DFT results

SrPtSb2 [Cmcm, no. 63] | r2SCAN+rVV10 | volume: 26.6 Å³ per atom
chalcopyrite BeSiAs2 | Boltzmann equation in r2SCAN | share of the lattice thermal conductivity that is tunnelling between modes at 300 K by the Boltzmann equation in r2SCAN: 0.38 % | ratio of the best direction's lattice thermal conductivity to the worst's at 300 K by the Boltzmann equation in r2SCAN: 1.01 | lattice thermal conductivity in its worst direction at 300 K by the Boltzmann equation in r2SCAN: 123.53 W/(m K) | mean width of the phonons, as a share of their frequency, at 300 K by the Boltzmann equation in r2SCAN: 0.21 % | mean lattice thermal conductivity in r2SCAN at 300 K: 124.0 W/(m K)
Fe2O(BO3) [P21/c] | r2SCAN+U+rVV10 | net magnetic moment: 0.00 μB per atom
alpha-Ti [P6_3/mmc, no. 194] | Meep, on r2SCAN | wire-grid extinction ratio at 365 nm: 32.7 dB | wire-grid transmittance at 365 nm: 67 %
β-YSF | the Bethe-Salpeter equation for an X-ray absorption spectrum (on r2SCAN's bands) | cross-section at the first peak of the S K edge by the Bethe-Salpeter equation: 0.23 Mb
Sc4Mg3Co [P4/mmm, no. 123] | DFT-r2SCAN | shear modulus: 35 GPa | Young's modulus: 86 GPa
NpBi3 [Pm-3m, no. 221] | DFT-r2SCAN | formation energy: -0.30 eV per atom
Fe8Zn [I4/mmm, no. 139] | DFT-r2SCAN | net magnetic moment: 2.34 μB per atom
Mg2Ge2SbP3 [C2, no. 5] | DFT-r2SCAN | volume: 24.1 Å³ per atom
Pd4Te [Fdd2, no. 43] | DFT-r2SCAN | volume: 16.6 Å³ per atom
Cd3PI3 [Pm, no. 6] | DFT-r2SCAN | calculated least direct gap: 1.82 eV
Cs2Au4Cd5 [Fmmm, no. 69], (111)-oriented surface | DFT-r2SCAN | surface energy: 0.38 J/m²
In2AsS [P4/mmm, no. 123] | DFT-r2SCAN | net magnetic moment: 0.00 μB per atom
columbite-type CaNb2O6 | DFT-HSE06 | volume: 12.6 Å³ per atom [measured: volume 12.41 Å³/atom (diffraction)]
Ca5Si2N6 [C2/c, no. 15] | HSE06, on the structure from r2SCAN, of the electrons alone, at long wavelengths | birefringence in HSE06: 0.037 | refractive index in HSE06: 2.127
CaFe2O4-type SrSc2O4 | DD-RSH-CAM with spin-orbit coupling | calculated band gap: 6.53 eV